First-principles data

| Formula | Symmetry | System | Functional | Remark | Calculated band gap [eV] | observed |
|---|---|---|---|---|---|---|
| SiSTe | No. 166 | -1.5% biaxial strain in the (0001) plane | rVV10 | - | 0.00 | - |
| MgZnO2 | I41/amd | -1.6% uniaxial strain along [001] | hybrid DFT (HSE06) | - | 3.85 | MgZnO2 (alloy, P63mc): band gap = 4.5 eV (film) |
| AlGa$_{2}$ZnCa | No. 119 | +1.5% biaxial strain in the (001) plane | DFT (r2SCAN) | - | 0.00 | - |
| Nb$_{2}$Ba$_{2}$O$_{7}$ | No. 12 | +3% uniaxial strain along [010] | GW (G0W0 from PBEsol) | - | 5.74 | - |
| VYO$_{4}$ | No. 63 | - | hybrid DFT (HSE06) | - | 4.85 | VYO4 (I41/amd): band gap = 3.8 eV |
| rock-salt CaTe | Fm-3m | -3.6% biaxial strain in the (001) plane, other dimensions held | GW (G0W0 from PBE) | - | 2.43 | unstrained CaTe (Fm-3m): optical gap = 4.1 eV |
| monoclinic GaAlIn2Se4 | Cm | - | DFT (r2SCAN) | - | 0.95 | - |
| ordered Mg$_{0.5}$Zn$_{0.5}$Te | No. 115 | +2.4% uniaxial strain along [001] | hybrid DFT (HSE06) | - | 2.45 | - |
| CaSnS3 | Pnma | - | hybrid DFT (HSE06) | - | 1.54 | CaSnS3 (orthorhombic, Pnma): band gap = 1.72 eV (film) |
| Ga$_{2}$In$_{2}$S$_{3}$Se | No. 8 | +1% biaxial strain in the (100) plane | rVV10 | - | 0.30 | - |
| cubic perovskite TiCaO$_{3}$ | - | - | HISS | - | 4.19 | TiCaO3 (Pnma): band gap = 3.3 eV (powder, diffuse reflectance) |
| TiAu$_{2}$F$_{6}$ | No. 162 | on the lattice of Ag2TiF6 | r2SCANh | - | 1.84 | - |
| Nb$_{2}$Cu$_{3}$O$_{8}$ | No. 2 | - | DFT (PBEsol) | not the ground state | 0.00 | Nb2Cu3O8 (P-1): band gap = 2.5 eV (film, 145 nm, 295 K, UV-vis absorption edge) |
| ordered CdS$_{0.75}$Te$_{0.25}$ | No. 8 | - | DFT (PBEsol) | - | 0.35 | - |
| Ga$_{5}$ScN$_{6}$ | No. 156 | on the lattice of ScAl5N6 | DFT (LDA) | - | 2.55 | - |
| Al$_{4}$Pt$_{5}$Hf | No. 123 | - | optB88-vdW | - | 0.00 | - |
| FeS | No. 194 | - | hybrid DFT (HSE06) | doubtful | 1.06 | FeS (phase not stated): band gap = 0.1 eV |
| MgScHf | P3m1 | - | DFT (LDA) | - | 0.00 | - |
| SbTe5 | P2/m | - | WC | - | 0.00 | - |
| GaInAlBAs$_{4}$ | No. 6 | - | DD-r2SCANH | - | 0.94 | - |
| InLuFr$_{2}$I$_{6}$ | No. 225 | - | hybrid DFT (HSE06) | - | 3.30 | - |
| SnNiRuSc | No. 216 | - | hybrid DFT (HSE06) | - | 0.00 | - |
| Sr$_{2}$Sb$_{2}$O$_{2}$S$_{3}$ | No. 12 | +2.4% biaxial strain in the (001) plane, other dimensions held | GW (G0W0 from r2SCAN) | - | 1.93 | unstrained Sr2Sb2O2S3 (P21/c): band gap = 2.44 eV (powder, diffuse reflectance) |
| AlZnAgS$_{3}$ | No. 8 | - | evGW0@r2SCAN | - | 2.80 | - |